DFT results

According to r2SCAN, a sheet of Zr2S2TeSe has a valence band maximum below the vacuum level of 5.59 eV.
According to PBE, a free-standing 2D crystal of HfSeS has a valence band maximum below the vacuum level of 5.80 eV.
At the PBE+D3(BJ) level, the (10-10) surface of wurtzite ZnTe (P63mc) (14.8 Å film) shows a valence band maximum below the vacuum level of 5.10 eV. In the lab, ZnTe (F-43m) shows an ionisation energy of 5.79 eV.
According to HSE06@PBE, a free-standing 2D crystal of beta-GaS (P6_3/mmc, No. 194) (1 monolayer) has a valence band maximum below the vacuum level of 6.85 eV. Experiment gives GaS (P63/mmc) an ionisation energy of 6.5 eV (ultraviolet photoemission in ultrahigh vacuum).
At the r²SCAN+D3(BJ) level, a sheet of Mg3ICl5 (P31m) (2 layers) shows a valence band maximum below the vacuum level of 7.51 eV.
According to PBEsol, the Pb5S4Se (010) surface (Immm, No. 71) (d_slab = 8.9 Å) has a valence band maximum below the vacuum level of 4.43 eV.
According to r²SCAN+rVV10, a free-standing 2D crystal of WMoTe4 (Cm, No. 8) (1 monolayer) has a valence band maximum below the vacuum level of 4.98 eV.
According to revPBE, a (001) thin film of PbSe (ca. 9 Å thick, outermost lead exchanged for barium) has a valence band maximum below the vacuum level of 3.59 eV.
According to PBEsol, the In2NAs (11-20) surface (P3m1, No. 156) (d_slab = 3.9 Å) has a valence band maximum below the vacuum level of 5.16 eV.
According to rev-vdW-DF2, a neutral Te-on-S antisite defect in a sheet of Ga6Te3SeS2 (36-atom supercell) (remark: doubtful) has a valence band maximum below the vacuum level of 5.40 eV.
At the rev-vdW-DF2 level, a sheet of In2TeSe (Pmn21) (2 layers) shows a valence band maximum below the vacuum level of 5.48 eV.
According to PBEsol, the AgAuS (100) surface (Cmcm, No. 63) (d_slab = 6.7 Å) has a valence band maximum below the vacuum level of 5.23 eV.